First-principles data

Mg3Zn2O5 (space group C2/m); HSEsol; calculated widest gap in the density of states around EF: 4.042 eV; calculated HOMO-LUMO energy gap ΔEHL: 4.042 eV
BaScO2I (space group C2/c), Te substituting for I, 1 in 6; PBE; calculated widest gap in the density of states around EF: 2.058 eV; calculated HOMO-LUMO energy gap ΔEHL: 0.084 eV
Mo3WSe8 (space group No. 187), v_Se⁰ defect (site 4 of 4), 48-atom supercell; r2SCAN+D3(BJ); calculated widest gap in the density of states around EF: 0.307 eV; calculated HOMO-LUMO energy gap ΔEHL: 0.307 eV
MoPO5 (space group No. 85), v_P⁰ defect, 28-atom supercell; PBEsol; calculated widest gap in the density of states around EF: 2.588 eV; calculated HOMO-LUMO energy gap ΔEHL: 0.000 eV
Mg2Cd3Te5 (space group Cm), neutral Mg interstitial, 30-atom cell; HSE06@PBE; calculated widest gap in the density of states around EF: 0.872 eV; calculated HOMO-LUMO energy gap ΔEHL: 0.872 eV; vs expt.: Cd0.6Mg0.4Te (alloy, F-43m): band gap 2.35 eV (film, 5 K)
Sn2GeSi3N8 (space group No. 6); PBEsol; calculated widest gap in the density of states around EF: 1.917 eV; calculated HOMO-LUMO energy gap ΔEHL: 1.917 eV
Sn2HfGeO8 (space group No. 44), Bi_Sn defect (site 2 of 2), dopant: Bi, 25%; r²SCAN; calculated widest gap in the density of states around EF: 0.432 eV; calculated HOMO-LUMO energy gap ΔEHL: 0.000 eV
SbSeI (space group No. 62), I_Se⁰ defect, 24-atom supercell; PBE+D3(BJ); calculated widest gap in the density of states around EF: 1.185 eV; calculated HOMO-LUMO energy gap ΔEHL: 0.000 eV; vs expt.: undoped SbSeI (Pnma): band gap 1.7 eV (single crystal, indirect)
rutile SnO2; PBE0@PBE; calculated widest gap in the density of states around EF: 3.477 eV; calculated HOMO-LUMO energy gap ΔEHL: 3.477 eV; vs expt.: band gap 3.6 eV (bulk)
B1 NaI; HSE06@PBE; calculated widest gap in the density of states around EF: 4.659 eV; calculated HOMO-LUMO energy gap ΔEHL: 4.659 eV; vs expt.: band gap 5.8 eV
SnSi4C5 (space group No. 156); GFN1-xTB (tight binding); calculated widest gap in the density of states around EF: 1.812 eV; calculated HOMO-LUMO energy gap ΔEHL: 1.812 eV
Hf2GeSiO8 (space group No. 82), substitutional vanadium on the hafnium site (site 2 of 2), 1 in every 4 substituted; LDA+U (remark: doubtful); calculated widest gap in the density of states around EF: 1.772 eV
HfO2 (space group No. 29); HSE06@PBE; calculated widest gap in the density of states around EF: 6.301 eV; calculated HOMO-LUMO energy gap ΔEHL: 6.301 eV; vs expt.: HfO2 (monoclinic, P21/c): band gap 5.7 eV
SnZrBa2O6 (space group No. 123); LDA; calculated widest gap in the density of states around EF: 3.477 eV; calculated HOMO-LUMO energy gap ΔEHL: 3.477 eV; vs expt.: BaZr0.5Sn0.5O3 (alloy, Pm-3m): band gap 4.2 eV (UV-vis diffuse reflectance at room temperature)
Zn5HgSeTe5 (space group No. 156); RPBE; calculated widest gap in the density of states around EF: 0.412 eV; calculated HOMO-LUMO energy gap ΔEHL: 0.412 eV
AlGa2InO6 (space group No. 146), Ga_Al⁰ defect, 40-atom supercell; HSE06@PBE; calculated widest gap in the density of states around EF: 3.931 eV; calculated HOMO-LUMO energy gap ΔEHL: 3.931 eV
dolomite-type BaB2TiO6 (space group R-3), Sb substituting for Ti, 1 in 4; PBEsol (remark: doubtful); calculated widest gap in the density of states around EF: 1.986 eV
Si6Ge5Sn (space group No. 1); HSE06@PBE; calculated widest gap in the density of states around EF: 0.865 eV; calculated HOMO-LUMO energy gap ΔEHL: 0.865 eV
Sn3Zr3N8 (space group No. 166), v_N⁰ defect (next to 3 Sn and 1 Zr), 28-atom supercell; PBEsol; calculated widest gap in the density of states around EF: 0.623 eV; calculated HOMO-LUMO energy gap ΔEHL: 0.000 eV
AlIn2N3 (space group No. 156); HSE06@PBE; calculated widest gap in the density of states around EF: 1.123 eV; calculated HOMO-LUMO energy gap ΔEHL: 1.123 eV
SnTiS4 (space group No. 82), v_Sn⁰ defect, 30-atom supercell; PBE; calculated widest gap in the density of states around EF: 0.744 eV; calculated HOMO-LUMO energy gap ΔEHL: 0.744 eV
SnSSe (space group No. 156); r2SCAN+D3(BJ); calculated widest gap in the density of states around EF: 0.875 eV; calculated HOMO-LUMO energy gap ΔEHL: 0.875 eV; vs expt.: SnSSe (alloy, P-3m1): band gap 1.59 eV (nanostructure, diffuse reflectance)
Lu2Si4TaNbO16 (space group No. 115), v_O⁰ defect (site 2 of 4), 24-atom supercell; HSE06@PBE; calculated widest gap in the density of states around EF: 1.964 eV; calculated HOMO-LUMO energy gap ΔEHL: 1.829 eV
ZnMgF4 (space group No. 65), v_F⁰ defect (next to 1 Mg and 2 Zn), biaxial ε∥ = -2% on (001) ≡ {001}_tet, 24 atoms/cell; PBE+D3 (remark: doubtful: a missing or small moment may come from starting with too little spin, or none); calculated widest gap in the density of states around EF: 3.552 eV; calculated HOMO-LUMO energy gap ΔEHL: 0.000 eV